crystal & symmetry & system & functional & remark & result & measured \\
\hline
rutile GeO$_2$ (1 1 0) surface & P4$_2$/mnm & 6.3 Å film & PBEsol & - & valence band maximum below the vacuum level 8.09 eV & - \\
strontium silicide (SrSi$_2$) & Fddd & - & r2SCAN & doubtful & electronic density of states near the Fermi level (within about 0.4 eV) 0.275 states/eV per atom & - \\
orthorhombic PtSi & Pnma & (100) surface, 8.4 Å film & LDA & - & electronic density of states near the Fermi level (within about 0.2 eV) 0.361 states/eV per atom & - \\
BaH2 & Pnma & (100) surface, 9.9 Å film & r2SCAN & - & slab thickness between the outermost nuclei 9.039 angstrom; minimum interatomic distance 2.541 angstrom & - \\
pyrite-type PdSe$_2$ & - & P incorporated on the Se sublattice, 1 in 16 & PBE & - & energy of substitution -0.15 eV & - \\
PdSb2 & Pa-3 & - & PBEsol & - & formation energy from the elements -0.38 eV/atom & - \\
β-GaSe & P6$_3$/mmc & - & r2SCAN & - & calculated band gap 1.48 eV & band gap = 1.94 eV (photoconductivity onset) \\
Na$_7$LiB$_4$O$_{10}$ & P1 & - & r2SCAN & doubtful: it includes the strain energy of another functional's geometry & enthalpy of mixing ΔH$_{mix}$ from the C2/c end members Na$_4$B$_2$O$_5$ and Li$_4$B$_2$O$_5$ 12.27 meV atom⁻¹ & - \\
Mo2Te3S & Cm & - & rVV10 & - & average volume per atom 24.7 Å^3/atom & - \\
TiGeO$_4$ (1 0 0) surface & Cmmm & 9.6 Å film & PBE & - & calculated band gap 1.14 eV & - \\
zirconium tungsten carbide (Zr$_4$WC$_5$) & R$\bar{3}$m & neutral vacant C site (site 3 of 3), 30-atom cell, from the pure elements & MACE-MPA-0 (machine-learned potential) & - & formation enthalpy -0.32 eV & - \\
ZnSiCS & R3m & (11-20) surface, 6.6 Å film & PBEsol & - & E$_{surf}$ 1.01 J/m^2 & - \\
cadmium zinc sulfide (Cd$_2$ZnS$_3$) & C2 & - & r2SCAN & - & lattice constant a 12.68 angstrom; b-axis length 5.716 angstrom; c 8.088 angstrom; crystal density 4.598 g/cm³; avg. NN distance r$_{NN}$ 2.422 angstrom; β angle of the conventional unit cell 107.8 degrees & - \\
GeBi$_2$Te$_4$ & R$\bar{3}$m & nanosheet, 2 layers & rev-vdW-DF2 & - & avg. NN distance r$_{NN}$ 3.043 angstrom; vertical height h between the lowest and highest atoms 24.97 angstrom; mean interlayer d-spacing 13.92 angstrom & - \\
nickel silicide (NiSi$_2$) & - & slab cut parallel to the (111) plane, about 9 Å thick & r2SCAN & - & electronic density of states near the Fermi level (within about 0.2 eV) 0.269 states/eV per atom & - \\
tetragonal SiS2 & I-42d & - & PBEsol & - & average volume per atom 21.7 Å^3/atom & volume = 21.34 Å³/atom (diffraction) \\
Cd5Se2Te3 & Cm & (010) surface, 6.9 Å film & LDA & - & calculated minimum vertical band gap 1.396 eV & - \\
O3-NaCoO$_2$ (11$\bar{2}$0) surface & R$\bar{3}$m & 5.9 Å film & PBE & - & valence band maximum below the vacuum level 3.37 eV & - \\
Co$_3$Cu intermetallic & Pm$\bar{3}$m & (1 1 1) surface plane, 4.1 Å film & PW91 & - & electronic density of states near the Fermi level (within about 0.2 eV) 0.887 states/eV per atom; maximum local spin moment 1.841 μ_B & - \\
hafnium selenide (HfSe$_2$) & - & neutral vacant Hf site in a sheet, 36-atom cell, Hf-rich & PBEsol & - & formation enthalpy 7.26 eV & - \\
GeSi7 & Amm2 & neutral Si vacancy (site 3 of 5), 32-atom cell, Si-rich & r2SCAN & doubtful: it includes the strain energy of another functional's geometry & formation enthalpy 3.57 eV & - \\
potassium manganese telluride (K$_2$MnTe$_2$) & Ibam & Sb incorporated on the Te sublattice, 25% Sb & revPBE & - & calculated largest spacing between adjacent energy levels near the Fermi level 0.470 eV; calculated HOMO-LUMO energy gap ΔE$_{HL}$ 0.000 eV & - \\
SiGe$_3$O$_8$ & P3 & - & PBEsol & - & formation energy from the elements -1.82 eV/atom & - \\
copper gallium aluminum oxide (Cu$_2$GaAlO$_4$) & C2/m & neutral H at an interstitial site, under +2.4% of biaxial strain in the (10-10) plane, 32-atom cell, from the pure elements & LDA & doubtful: it includes the strain energy of another functional's geometry & formation enthalpy 0.29 eV & - \\
NiPS$_3$ & C2/m & nanosheet, 1 layer & PBE+D3(BJ) & not the ground state & electronic density of states near the Fermi level (within about 0.2 eV) 0.246 states/eV per atom; spin polarization near the Fermi level -5.85 %; maximum local spin moment 1.210 μ_B & - \\
reidite (ZrSiO$_4$) & I4$_1$/a & (0 0 1) surface plane, 5.2 Å film & PBEsol & - & valence band maximum below the vacuum level 7.42 eV & - \\
TaNbC2 & R-3m & neutral Ta-on-Nb antisite, 28-atom cell, from the pure elements & MACE-MPA-0 (machine-learned potential) & - & formation enthalpy -0.19 eV & - \\
RhCo intermetallic & P$\bar{6}$m2 & - & SevenNet-l3i5 (machine-learned potential) & - & Voigt–Reuss–Hill shear modulus 73.87 GPa; Hill Young's modulus E$_H$ 195.5 GPa; elastic constant C$_{11}$ 269.1 GPa; elastic constant C$_{12}$ 136.1 GPa; elastic constant C$_{13}$ 123.3 GPa; elastic constant C$_{33}$ 366.5 GPa & - \\
SrPbZrTiO$_6$ & I$\bar{4}$ & - & PBE & - & highest Gamma-point phonon wavenumber of the calculated cell 770.8 1/cm & - \\
cobalt aluminum silicide (Co$_2$AlSi$_2$) & P$\bar{3}$m1 & (0001) surface plane, 18.5 Å film & PBE & - & avg. NN distance r$_{NN}$ 2.307 angstrom; slab thickness between the outermost nuclei 16.96 angstrom; minimum interatomic distance 2.247 angstrom & - \\
Li$_4$La$_4$Si$_5$Ge & Cm & - & PBEsol & - & crystal density 4.626 g/cm³; avg. NN distance r$_{NN}$ 2.692 angstrom; lattice constant a 18.67 angstrom; b-axis length 4.472 angstrom; c 6.848 angstrom; β angle of the conventional unit cell 90.00 degrees & - \\
C49 TiSi$_2$ (1 0 0) surface & - & 8.9 Å film & RPBE & doubtful: it includes the strain energy of another functional's geometry & E$_{surf}$ 1.82 J/m^2 & - \\